{"compound": "Bi2HfO4S", "space_group": "Pc", "method": "r2SCAN+rVV10", "density [g/cm³]": 9.42, "energy above competing phases [meV/atom]": 33, "cohesive energy [eV/atom]": 5.39}
{"compound": "MoOsB4", "space_group": "Pmma, no. 51", "method": "r²SCAN", "density [g/cm³]": 9.95, "energy above competing phases [meV/atom]": -40, "cohesive energy [eV/atom]": 6.80, "states at Fermi level [per eV per atom]": 0.17}
{"compound": "NiMn5N5", "space_group": "P4/mmm, no. 123", "method": "r²SCAN", "largest atomic moment [μB]": 3.32, "magnetisation [T]": 0.00, "size of the spin polarisation at Fermi level [%]": 0.00, "lead of parallel spins over the best other order [meV per magnetic atom]": -118}
{"compound": "LiGaAs4", "space_group": "P21/c", "system": "gap: G0W0, wavelength: 589, thickness: 30", "method": "r2SCAN+rVV10 with independent particles and G0W0's gap", "spread of the onset of absorption between polarisations [eV]": 0.08, "absorption coefficient at 589 nm [per μm]": 1.77, "limiting solar efficiency of a film 30 nm thick [%]": 7.3, "electronic permittivity by independent particles": 9.05}
{"compound": "Cd4SbP3", "space_group": "Pc, no. 7", "method": "r²SCAN", "bulk modulus [GPa]": 60}
{"compound": "HfTaSb", "space_group": "Pnma, no. 62", "method": "r²SCAN", "volume [Å³ per atom]": 20.4}
{"compound": "Cu2SeS3", "space_group": "P21, no. 4", "method": "r2SCAN+rVV10", "bulk modulus [GPa]": 87}
{"compound": "PtSnO4", "space_group": "P2/m, no. 10", "system": "NSP calculation", "method": "r²SCAN", "bulk modulus [GPa]": 214}
{"compound": "As2Te2Se", "space_group": "R-3m, no. 166", "method": "HSE", "calculated band gap [eV]": 0.83, "measured": "As2Te2Se (amorphous): optical gap = 0.83 eV (298 K, photon energy where absorption coefficient is about 8 cm-1, optical transmission)"}
{"compound": "Cu6Ge2HI6Br", "space_group": "P3m1, no. 156", "method": "r2SCAN with independent particles and HSE06's gap", "spread of the onset of absorption between polarisations [eV]": 1.59, "electronic permittivity by independent particles": 6.30, "limiting solar efficiency of a film 500 nm thick [%]": 26.2, "absorption coefficient at 589 nm [per μm]": 1.37}
{"compound": "V6ReFe3", "space_group": "R-3m", "method": "r²SCAN", "net moment [μB per atom]": 0.00}
{"compound": "SnBiSb2", "space_group": "R3m", "method": "r²SCAN", "density [g/cm³]": 7.41, "energy above competing phases [meV/atom]": 44, "cohesive energy [eV/atom]": 2.63, "states at Fermi level [per eV per atom]": 0.44}
{"compound": "BaLaScZrO6", "space_group": "Pc", "method": "r²SCAN", "energy above competing phases [meV/atom]": 27, "cohesive energy [eV/atom]": 6.96}
{"compound": "CsDyCdTe3", "space_group": "Cmcm, no. 63", "method": "r2SCAN+rVV10", "largest acousto-optic figure of merit for longitudinal sound [10⁻¹⁵ s³/kg]": 176.80, "largest Brillouin figure n⁷p²/ρv [10⁻⁹ m² s/kg]": 1179.6, "change of the mean refractive index with pressure [10⁻³ per GPa]": 54.37, "largest stress-optic coefficient [per TPa]": 24.33}
{"compound": "sodalite-type Mg4P6N12S", "method": "r²SCAN", "mean linear thermal expansion at 300 K in the full quasi-harmonic approximation by r2SCAN [10⁻⁶/K]": 2.7, "share of the positive part of the expansion at 300 K that modes with a negative Grüneisen parameter cancel, by r2SCAN [%]": 11, "thermoelastic relaxation strength at 300 K by r2SCAN [parts per thousand]": 1.53}
{"compound": "Ni3Sb", "space_group": "I4/mmm", "method": "r²SCAN", "largest atomic moment [μB]": 0.18, "magnetisation [T]": 0.00, "size of the spin polarisation at Fermi level [%]": 6}
{"compound": "TiMnGe", "space_group": "P-62m", "system": "(20-21) surface, no spin", "method": "r²SCAN", "surface energy [J/m²]": 2.30}
{"compound": "ScAgCd", "space_group": "I4mm, no. 107", "system": "(001) slab", "method": "r2SCAN+rVV10", "surface energy [J/m²]": 1.29}
{"compound": "KMgPO4", "space_group": "P21", "method": "r²SCAN", "density [g/cm³]": 2.59, "energy above competing phases [meV/atom]": -24, "cohesive energy [eV/atom]": 5.19}
{"compound": "Pb3Te2Se", "space_group": "P-3m1, no. 164", "system": "(01-12) slab", "method": "r2SCAN+rVV10", "surface energy [J/m²]": 0.35}
{"compound": "Lu2W3O12", "space_group": "P-421m, no. 113", "method": "r2SCANh", "volume [Å³ per atom]": 16.3}
{"compound": "RuGaAl", "space_group": "P4/nmm, no. 129", "method": "r²SCAN", "energy of formation [eV per atom]": -0.56}
{"compound": "K2BaCu2O3", "space_group": "Amm2, no. 38", "method": "r2SCAN+U", "net moment [μB per atom]": 0.00}
{"compound": "Ca12Se3F20", "space_group": "C2/m, no. 12", "method": "r²SCAN", "energy of formation [eV per atom]": -3.86}
{"compound": "Zn2SnSiN4", "space_group": "I-4, no. 82", "system": "(123) slab", "method": "r²SCAN", "remark": "may be polar", "surface energy [J/m²]": 2.18}
{"compound": "Ra8Hg4Sn3Bi", "space_group": "P4/mmm, no. 123", "method": "r²SCAN", "net moment [μB per atom]": 0.00}
{"compound": "Sr2GeI2", "space_group": "P21/m", "system": "temperature: 600, bands: hse06, carriers: electrons, doping: 19", "method": "perturbation theory (r2SCAN)", "electronic permittivity, as AMSET was given it": 6.4}
{"compound": "CdAl2SiN4", "space_group": "Pc", "method": "HSE", "calculated least direct gap [eV]": 3.74, "calculated band gap with spin-orbit coupling [eV]": 3.72}
{"compound": "BaTeF", "space_group": "P4/nmm, no. 129", "system": "(111) slab", "method": "r²SCAN", "work function [eV]": 2.94}
{"compound": "NbTc2N2", "space_group": "R-3m, no. 166", "method": "r2SCAN, with independent particles", "film's extinction coefficient k at 365 nm": 3.14, "film's refractive index n at 365 nm": 2.75}
{"compound": "MoO3", "space_group": "R3m, no. 160", "method": "HSE", "calculated least direct gap [eV]": 4.50, "calculated band gap with spin-orbit coupling [eV]": 3.28, "measured": "MoO3 (orthorhombic alpha-MoO3, Pnma): smallest direct gap = 3.2 eV (nanostructure, diffuse reflectance spectroscopy), band gap = 3.2 eV"}
{"compound": "2H-AlP", "method": "QSGW with the vertex", "band gap by QSGW with the vertex [eV]": 3.04, "least direct gap by QSGW with the vertex [eV]": 3.56, "measured": "AlP (F-43m): band gap = 2.5 eV (300 K); AlP (cubic, F-43m): smallest direct gap = 3.6 eV (4.2 K, at Γ point)"}